Simulation summary

crystal; symmetry; case; functional; remark; result; observed
trigonal CsCuPd3Se4; P3m1, #156; -; DD-RSH-CAM with spin-orbit coupling; -; computed band gap 2.07 eV; -
LiAl16Te8S16; Cm; -; r2SCAN; the magnetic order is undecided; net magnetic moment 0.02 μB/atom; -
hexagonal HfNi6Si4; P-6m2, #187; -; r2SCAN; -; volume 11.9 Å³/atom; -
cubic ThGe; Fm-3m, #225; -; r2SCAN; -; "shear modulus 48 GPa; Young's modulus 123 GPa"; -
(201) monoclinic CsRbSn2P2 surface; P21/m, #11; -; r2SCAN; -; surface energy 0.25 J/m2; -
tetragonal Cs3Ca2F7; I4/mmm, #139; -; r2SCAN; -; "density 4.19 g/cm³; energy above competing phases 0 meV/atom; cohesive energy 4.63 eV/atom"; -
tetragonal La3ThNb8Al16; P4/mmm, #123; -; r2SCAN; -; volume 19.4 Å³/atom; -
monoclinic ZnSnF4; C2/c, #15; -; r2SCAN; -; "density 5.40 g/cm³; cohesive energy 3.85 eV/atom"; -
LiSrGaN2; P21/c; -; r2SCAN; -; "shear modulus 70 GPa; Young's modulus 168 GPa"; -
cubic Cs2KLuH6; Fm-3m, #225; -; PBEsol, at the ground state's structure; -; estimated depth of Ce³⁺'s 5d level below the conduction band 1.05 eV; -
trigonal GaAlS3; P321, #150; scheme: MBD-FI, parts: layers; HSE06 without dispersion (on r²SCAN+rVV10's structures); -; exfoliation energy in HSE06 without a dispersion term -2.1 meV/Å²; -
orthorhombic SrTi2O5; Pbam, #55; -; r2SCAN; -; net magnetic moment 0.00 μB/atom; -
ZnBeO2; Pna21; -; an optimally tuned hybrid (PBE-based); -; "tuned share of exact exchange at short range 30.8 %; spread of the Wannier function that it's tuned on 0.94 Å²"; -
MgIr2; P63/mmc; (10-10) surface; r2SCAN; -; work function 4.18 eV; -
orthorhombic Y2MgPo4; Pnma, #62; -; r²SCAN+rVV10; -; computed band gap 1.30 eV; -
tetragonal CeSbSe; P4/nmm, #129; -; r2SCAN; the magnetic order is undecided; "largest atomic moment 0.90 μB; magnetisation 0.12 T; size of the spin polarisation at Fermi level 86 %; lead of parallel spins over the best other order 0.8 meV per magnetic atom"; -
KSc35As28Te14; P-3; -; r2SCAN; -; bulk modulus 23 GPa; -
MgCdO2; Pna21; -; r2SCAN; -; volume 13.8 Å³/atom; -
CaY2S4; Fd-3m; (100) surface; r2SCAN; -; surface energy 0.55 J/m2; -
monoclinic beryllium fluoride; C2/m, #12; -; r²SCAN+rVV10; -; volume 16.6 Å³/atom; BeF2 (P6222): volume = 12.43 Å³/atom (diffraction)
BaSn12Te13; R-3; -; r²SCAN+rVV10; -; "shear modulus 27 GPa; Young's modulus 66 GPa"; -
Pt7IrO15F; P32; -; B3LYP; -; "density 12.29 g/cm³; energy above competing phases 119 meV/atom"; -
monoclinic SrBiTaO4F2; Pc, #7; -; G0W0@r²SCAN (with r²SCAN's spin-orbit coupling added); -; "computed least direct gap by G0W0 with spin-orbit coupling 5.55 eV; computed excess of the least direct gap over the band gap by G0W0 with spin-orbit coupling 0.09 eV"; -
tetragonal SmNi2Si2; I4/mmm, #139; -; r2SCAN; -; volume 15.2 Å³/atom; volume = 15.30 Å³/atom (diffraction)